First-principles data

LDA run on CuAu-ordered InAgSe2, (110) biaxial strain, ε = +3% finished: volume = 26.7 Å³ per atom; vs expt.: unstrained InAgSe2 (I-42d): volume = 27.27 Å³/atom (diffraction)
MACE-MPA-0 (machine-learned potential) run on anti-K2NiF4-type Ba4Sb2O, [110] axis strained uniaxially by -3% finished: volume = 36.6 Å³ per atom; vs expt.: unstrained Ba4Sb2O (I4/mmm): volume = 33.55 Å³/atom (diffraction)